Experimentally, AgGaO2 (R-3m) has a bulk modulus of 172 GPa (delafossite, powder, high-pressure X-ray diffraction).
Task: estimate the PET-MAD-S 1.6 (machine-learned potential) result for delafossite AgGaO<sub>2</sub> (R-3m).
Answer: compression modulus 150 GPa

Task: estimate the DFT-PBEsol result for MnNiSSe (Pmc21).
Answer: cell length a 3.723 Å, b-axis length 5.599 Å, c-axis length 6.521 Å, density 5.489 g cm⁻³, mean NN distance 2.208 Å and shortest Se nearest-neighbour distance 2.348 Å

Task: estimate the MACE-MPA-0 (machine-learned potential) result for MnMoPAs (P3m1) (remark: not the ground state).
Answer: compression modulus 159 GPa

Task: estimate the Tersoff (force field) result for Ge<sub>3</sub>Si (P3m1) (-1% [0001] uniaxial strain) (remark: without LO-TO splitting).
Answer: highest Γ-point phonon frequency 434 cm⁻¹

Q: What does rSCAN give for Fe5Co4Ni (R-3m) (+2.25% biaxial strain in the (0001) plane)?
A: The max. atomic spin moment m<sub>s</sub> is 3.033 Bohr magnetons.

Task: estimate the PET-OMAD-S (machine-learned potential) result for SnPtCo<sub>2</sub>O<sub>4</sub> (C2/m) ((001) biaxial strain, ε = +1.6%).
Answer: ΔE vs. the undeformed cell 6.045 meV/atom and half-trace of the in-plane stress tensor (compression negative) 5.549 GPa

Q: What does MACE-MPA-0 (machine-learned potential) give for WMo3N4 (P-6m2)?
A: The cell volume per atom is 9.9 Å3/atom.

Task: estimate the PBE+D3(BJ) result for Ga4TeSeS2 (P3m1) (-3% biaxial strain in the (0001) plane, other dimensions held).
Answer: ΔE vs. the undeformed cell 18.00 meV/atom and half-trace of the in-plane stress tensor (compression negative) -4.062 GPa

Task: estimate the DFT-PBE result for β-Sn (I4<sub>1</sub>/amd) ((001) plane strained biaxially by +2%, remaining dimensions unchanged).
Answer: mean NN distance 3.131 Å, shortest Sn nearest-neighbour distance 3.131 Å and distance from tin to the furthest atom in its first coordination sphere 3.228 Å

Task: estimate the PET-OMat-S (machine-learned potential) result for Ti<sub>2</sub>Ta<sub>2</sub>Co<sub>5</sub>Ni (P4mm).
Answer: elastic tensor component C<sub>44</sub> 76.28 GPa, Voigt-Reuss-Hill Poisson ratio ν<sub>VRH</sub> 0.339, v<sub>L</sub> (polycrystal) 5.108 km/s, transverse wave speed c<sub>T</sub> in a polycrystalline solid 2.523 km/s and Debye temperature Θ<sub>D</sub> from the average sound velocity 356.3 K

Task: estimate the MACE-MPA-0 (machine-learned potential) result for Hf5Ti3N8 (C2/m) (+3.6% shear strain between [010] and [001]).
Answer: ΔE vs. the undeformed cell 5.716 meV/atom and shear stress τ 4.660 GPa

Task: estimate the MACE-MPA-0 (machine-learned potential) result for CuPt (P-6m2).
Answer: formation energy -0.14 eV/atom

Task: estimate the vdW-DF-cx result for monoclinic HfO<sub>2</sub> (P2<sub>1</sub>/c) ((001) plane strained biaxially by -2.25%, remaining dimensions unchanged) (remark: doubtful).
Answer: harmonic mean of the directional hole effective masses 3.506 m_0

Q: What does AM05 give for Al5P4As (Cm)?
A: The cell volume per atom is 21.2 Å3/atom.

Q: What does DFT-PBEsol give for HfTiO<sub>4</sub> (I-4m2) (P = 12 GPa)?
A: The change in cell volume is -5.706 %.

When AlSb (F-43m) is measured, the bulk modulus is 59.3 GPa (single crystal, 300 K).
Task: estimate the DFT (r2SCAN) result for AlSb (F-43m).
Answer: compression modulus 56 GPa

Task: estimate the DFT-PBEsol result for Ni<sub>3</sub>SSe<sub>2</sub> (Cmcm) (remark: doubtful: it includes the strain energy of another functional's geometry).
Answer: formation energy -0.19 eV/atom

Task: estimate the PET-OMat-S (machine-learned potential) result for Co<sub>4</sub>Ni<sub>3</sub>Cu (Pmmm).
Answer: lowest zone-centre optic mode frequency (negative when imaginary) 148.3 cm⁻¹

Task: estimate the DFT-PBE result for a sheet of Ta3SeS5 (remark: doubtful).
Answer: E<sub>vac</sub> − E<sub>F</sub> 4.91 eV

Task: estimate the DFT (r2SCAN) result for Al<sub>2</sub>PSb (P-4m2).
Answer: calculated bandgap 0.93 eV

Q: What does DFT (r2SCAN) give for Pt<sub>4</sub>Si<sub>3</sub>Ge (Pm) ((001) biaxial strain, ε = -3%)?
A: The cell length a is 5.499 Å, the b-axis length is 3.515 Å, the c-axis length is 6.198 Å, the density is 12.99 g cm⁻³, the mean NN distance is 2.419 Å and the shortest Pt nearest-neighbour distance is 2.389 Å.

Q: What does DFT (LDA) give for CuBi<sub>2</sub>TiO<sub>6</sub> (P4mm) (remark: doubtful: it includes the strain energy of another functional's geometry)?
A: The formation energy is -1.87 eV/atom.

Task: estimate the DFT-PBE result for B2 NiAl (Pm-3m) (-1.6% biaxial strain in the (111) plane) (remark: without LO-TO splitting).
Answer: highest Γ-point phonon frequency 320 cm⁻¹

As measured, unstrained ZrO2 (P42/nmc) has a volume of 11.13 Å³/atom (diffraction).
Q: What does rigid-ion Morse (force field) give for t-ZrO<sub>2</sub> ((100) biaxial strain, ε = -3%) (remark: doubtful)?
A: The cell volume per atom is 10.6 Å3/atom.